DFT results

* rhombohedral Cd1 O2 Zn1 in R3m: MACE-MPA-0 (machine-learned potential) cell volume per atom 14.6 Å³/atom
* rhombohedral Mo1 Re1 in R-3m: SevenNet-l3i5 (machine-learned potential) cell volume per atom 15.6 Å³/atom
* tetragonal Ge1 Si1 in I-4m2: GFN1-xTB (tight binding) cell volume per atom 17.9 Å³/atom
* manganese aluminum boride MAB phase in Cmmm: GGA-PBEsol cell volume per atom 8.8 Å³/atom [experiment: volume = 9.35 Å³/atom (diffraction)]
* TaCu in R-3m: GGA-PBEsol cell volume per atom 15.1 Å³/atom
* monoclinic Ge4 S1 Se3 in Pm: rev-vdW-DF2 cell volume per atom 23.0 Å³/atom
* orthorhombic BST50 (BaSrTi2O6) in Amm2: GGA-PBEsol cell volume per atom 12.2 Å³/atom
* tetragonal sodium tantalum oxide: PET-OMAD-S (machine-learned potential) cell volume per atom 11.9 Å³/atom [experiment: NaTaO3 (Pnma): volume = 11.74 Å³/atom (diffraction)]
* monoclinic Cd1 Mg2 S4 Zn1 in Pm, +0.75% (010) biaxial strain: PET-OMAD-S (machine-learned potential) cell volume per atom 22.4 Å³/atom
* rutile germania: GGA-PBE cell volume per atom 9.7 Å³/atom [experiment: volume = 9.22 Å³/atom (diffraction)]
* B20 MnSi in P213: LDA cell volume per atom 10.9 Å³/atom [experiment: volume = 11.82 Å³/atom (diffraction)]
* cubic Ni7 Ru1 in Fm-3m: GGA-PBEsol cell volume per atom 10.8 Å³/atom
* gamma-tin(IV) nitride, at 9 gigapascals: PET-MAD-S 1.6+D3(BJ) (machine-learned potential) cell volume per atom 12.5 Å³/atom
* hexagonal Cd1 Ge1 Se1 Te1 in P-6m2: rev-vdW-DF2 cell volume per atom 34.7 Å³/atom
* HfTi4Se10 in P-3m1, -3.6% biaxial strain in the (0001) plane: optB88-vdW cell volume per atom 22.0 Å³/atom
* In2Ga2As3Sb in Pm, +2% biaxial strain in the (001) plane: PBEsol+D3(BJ) cell volume per atom 26.6 Å³/atom
* orthorhombic Ge1 Sn1 in Imm2: r²SCAN cell volume per atom 28.8 Å³/atom
* Nb3ZrCN3 in Pm, -1.2% biaxial strain in the (001) plane: GGA-PBEsol cell volume per atom 10.7 Å³/atom
* C14 TaCr2, at 20 gigapascals: r²SCAN cell volume per atom 12.8 Å³/atom [experiment: TaCr2 (P63/mmc) at ambient pressure: volume = 14.11 Å³/atom (diffraction)]
* trigonal C1 N1 Ti1 W1 in P3m1, uniaxially strained by -3% along [0001]: LDA cell volume per atom 9.7 Å³/atom
* orthorhombic Co1 Pt2 Si6 in Immm: r²SCAN cell volume per atom 14.7 Å³/atom
* rhombohedral Lu2 O6 Sc1 Y1 in R3, -1% (11-20) biaxial strain: GGA-PBEsol cell volume per atom 13.8 Å³/atom
* trigonal Hf2 S1 Se3 in P-3m1, P-3m1 configuration, 25% heteroatomic pairs: PBE+D3(BJ) cell volume per atom 23.5 Å³/atom
* monoclinic Co4 Hf1 Si4 Zr1 in C2/m, -0.75% (100) biaxial strain: GGA-PBE cell volume per atom 13.3 Å³/atom
* tetragonal Fe1 Ga8 Lu2 in P4/mmm: GGA-PBE cell volume per atom 17.6 Å³/atom
* SiS2 in P3121: LDA cell volume per atom 20.2 Å³/atom [experiment: SiS2 (I-42d): volume = 21.34 Å³/atom (diffraction)]
* BiRuFe2O6 in R3: GGA-PBE cell volume per atom 11.8 Å³/atom
* rhombohedral Mg1 O2 Zn1 in R-3m, +2.4% (0001) biaxial strain: GGA-PBEsol cell volume per atom 9.9 Å³/atom
* In3AlO6 in Cm: GGA-PBEsol cell volume per atom 12.2 Å³/atom
* rhombohedral Al1 Ga1 In3 Sb5 in R3m: LDA cell volume per atom 31.8 Å³/atom
* rhombohedral molybdenum disulphide, at 4 gigapascals: GFN1-xTB (tight binding) (remark: doubtful: it relaxed to a cell whose proportions differ from the given one's by over 8%) cell volume per atom 16.7 Å³/atom [experiment: MoS2 (R3m) at ambient pressure: volume = 17.61 Å³/atom (diffraction)]
* hexagonal Ca1 Li1 P1 in P-62m, +2% (0001) biaxial strain: AM05 cell volume per atom 19.6 Å³/atom